Formula, Space group, Case, Functional, Result, lab value
BaLa2FeS5, "I4/mcm, #140", nonmagnetic calculation, HSE06, calculated minimum direct band gap 1.332 eV; total energy with respect to the ferromagnetically initialised solution 2354 meV per Fe atom, -
ZrSe2, P4/nmm, -, r2SCAN, atomic volume 22 A^3/atom, -
Li10SiP2Se12, "P4_2mc, #105", uniaxial strain ε = -1% along [100], PBEsol, atomic volume 22 A^3/atom, -
Nb3Cr2Mo4, P-3m1, -, r²SCAN-L, atomic volume 16 A^3/atom, -
HfNb2Mo, "Immm, #71", -, r²SCAN-L, density of states within about 0.2 eV of the Fermi energy 1.135 states/eV per atom; avg. Fermi velocity vF 3.986 10⁵ m/s, -
C3H5Br5NNb, Pna21, -, rVV10, bulk modulus B0 12 GPa, -
C5H5Cl3Zr, P21/m, at 1.5 GPa, HSE06+D3, calculated minimum direct band gap 4.611 eV; hole effective mass (harmonic mean over directions) 2.672 mₑ, -
beta-Cr2N, -, at 12 GPa, r2SCAN, atomic volume 9 A^3/atom, Cr2N (P-31m) at ambient pressure: volume 9.97 Å³/atom (diffraction)